First-principles data

We ran MS1 on RuLaC2 (#76) and found that its average DOS within approximately ±0.4 eV of the Fermi level is 0.510 states/eV per atom.

We ran HSE06+D3(BJ) on C12H14Cl2N2O8 (P-1) (remark: doubtful) and found that its effective mass of electrons is 2.07 m_0.

When HfTi4SiN2 (#187) is calculated with DFT-PBEsol (remark: without LO-TO splitting), the top zone-centre optical mode is 593 cm⁻¹.

We ran DFT (LDA) on RuNbLiGe (#216) and found that its atomic volume is 13.5 Å3/atom.

When cobalt digermanide (CoGe2) (#136) (+1% biaxial strain in the (001) plane) is calculated with DFT-HSE06, the atomic volume is 16.4 Å3/atom.

We ran PET-OMat-S (machine-learned potential) on Sn2In3Ag3Co4 (#160) (remark: not the ground state) and found that its elastic constant C44 is 26.58 GPa, its Hill-averaged Poisson ratio is 0.354, its isotropic aggregate VP is 3.794 km/s, its S-wave velocity of the polycrystalline material is 1.804 km/s and its Debye temperature (elastic) is 225.7 K.

When CCl3F3Sn (#12) is calculated with rVV10 (remark: doubtful), the effective mass of electrons is 2.03 m_0.

We ran SevenNet-0+D3(BJ) (machine-learned potential) on Nb4Ca2Ba3O15 (#156) and found that its E_f is -2.90 eV atom⁻¹.

We ran SevenNet-l3i5 (machine-learned potential) on CoAu4Zr5 (#123) and found that its elastic constant C11 is 135.3 GPa, its elastic constant C12 is 106.4 GPa, its elastic constant C13 is 133.2 GPa, its elastic constant C33 is 173.2 GPa and its elastic constant C44 is -20.76 GPa.

When PF3 (Ama2) (at 2 GPa) is calculated with HSE06+D3, the cell parameter a is 7.532 Å, the unit-cell parameter b is 7.867 Å, the unit-cell edge length c is 4.095 Å, the density is 2.408 g cm⁻³, the mean nearest-neighbour distance is 1.576 Å and the shortest center-to-vertex distance in the P coordination polyhedron is 1.575 Å.

We ran AM05 on AgAlO2 (P63/mmc) (+2.25% shear strain between [0001] and [11-20]) (remark: doubtful) and found that its harmonic average of the effective mass of holes over crystal directions is 2.901 m_0.

We ran DFT-r2SCAN on copper germanium telluride (Cu2GeTe3) (#44) and found that its E_f is -0.13 eV atom⁻¹. Experiment gives Cu2GeTe3 (phase not stated) a formation enthalpy of -92 kJ/mol, or -0.159 eV/atom (298 K, EMF).

We ran DFT-PBEsol on ZrLu3As4 (#65) (on the lattice of Y3ZrAs4) and found that its Debye temperature (elastic) is 304.5 K.

We ran DFT-r2SCAN on NiCo3Ir (#44) (-2% biaxial strain in the (010) plane) and found that its average DOS within approximately ±0.4 eV of the Fermi level is 1.041 states/eV per atom, its maximum atom-resolved spin moment is 2.012 μ_B, its E_strained − E_unstrained is 5.406 meV per atom and its mean biaxial stress (tension positive) is -3.787 GPa.

When NiCo2Ge (#123) is calculated with HSEsol, the magnetization M is 1.08 μB/atom.

We ran r²SCAN+D3(BJ) on C22H25Br2NO2S2Ge (P-1) (remark: without LO-TO splitting) and found that its top zone-centre optical mode is 3210 cm⁻¹.

We ran DFT-PBEsol on Cu2InAlSe4 (C2) and found that its atomic volume is 22.7 Å3/atom.

When C10H8N2S2 (P21/c) (at 1 GPa) is calculated with HISS, the effective mass of electrons is 1.28 m_0.

When L10 FePt (P4/mmm) is calculated with r²SCAN-L, the atomic volume is 14.0 Å3/atom. When it is measured, the volume is 13.70 Å³/atom (diffraction).

When cobalt phosphoselenide (CoPSe) (#14) is calculated with DFT-HSE06, the cell parameter a is 5.753 Å, the unit-cell parameter b is 5.548 Å, the unit-cell edge length c is 5.705 Å, the density is 6.370 g cm⁻³, the mean nearest-neighbour distance is 2.244 Å and the β angle of the conventional unit cell is 104.7 °. In the lab, CoPSe (pyrite-type derivative, Pa-3) shows a density of 6.29 g/cm³ (298 K, high-pressure modification, X-ray density).

When ZnCu2SiTe2Se2 (#42) (at 8 GPa) is calculated with DFT-r2SCAN, the calculated smallest valence-to-conduction band gap at the same k-point is 0.639 eV.

We ran PET-MAD-S 1.6 (machine-learned potential) on SnInLaCa (#38) and found that its atomic volume is 31.2 Å3/atom.

When Si5Se5S (#8) is calculated with DFT-HSE06, the calculated bandgap is 0.00 eV.

When ordered Zr0.5Ti0.5PdCuAl (#115) (+1.5% uniaxial strain along [001]) is calculated with DFT-r2SCAN, the ⟨ε⊥⟩ is -0.620 %.

We ran DFT-PBEsol on CuAg2S2 (#14) and found that its density is 6.595 g cm⁻³, its mean nearest-neighbour distance is 2.360 Å, its cell parameter a is 3.451 Å, its unit-cell parameter b is 8.217 Å, its unit-cell edge length c is 6.355 Å and its β angle of the conventional unit cell is 106.3 °.

We ran PET-OMat-S (machine-learned potential) on Zn8NbMn3 (#156) and found that its E_f is 0.03 eV atom⁻¹.

When ordered Cd0.5Zn0.5S0.25Te0.75 (#160) is calculated with PET-OMAD-S (machine-learned potential), the elastic constant C44 is 16.31 GPa, the Hill-averaged Poisson ratio is 0.335, the isotropic aggregate VP is 3.506 km/s, the S-wave velocity of the polycrystalline material is 1.746 km/s and the Debye temperature (elastic) is 190.4 K.

We ran DFT-PBEsol on Sc2Rb2As2S (#139) and found that its atomic volume is 28.2 Å3/atom.

We ran vdW-DF-cx on GaAgCuBO4 (#82) (on the lattice of NaAgGaBO4) and found that its average DOS within approximately ±0.2 eV of the Fermi level is 0.521 states/eV per atom.

When ordered Ge1.5Si1.5N4 (#146) is calculated with GW (G0W0 from r²SCAN), the calculated smallest valence-to-conduction band gap at the same k-point is 5.277 eV.

We ran MACE-MPA-0 (machine-learned potential) on CrBaS2O8 (#148) and found that its lowest zone-centre optic mode frequency (negative when imaginary) is -102.5 cm⁻¹.

When NiRb2F4 (#139) (spins parallel) is calculated with DFT-PBEsol, the atomic volume is 16.1 Å3/atom.